Calculated properties

- calcium fluoride [P4_2/mnm]: PBE+U lowest zone-center optical phonon frequency (negative if imaginary) 60.99 cm⁻¹, average high-frequency dielectric constant 2.086, long-wavelength index of refraction (isotropic average) 1.444, birefringence (n_e − n_o) 0.035; vs measured: CaF2 (Fm-3m): size of the birefringence 0.0025 (evaporated film, from columnar microstructure, optic axis normal to film); CaF2 (fluorite, Fm-3m): electronic permittivity 2.05 (300 K, FT-IR reflectivity and transmittance with Lorentz fit), refractive index 1.434 (visible light)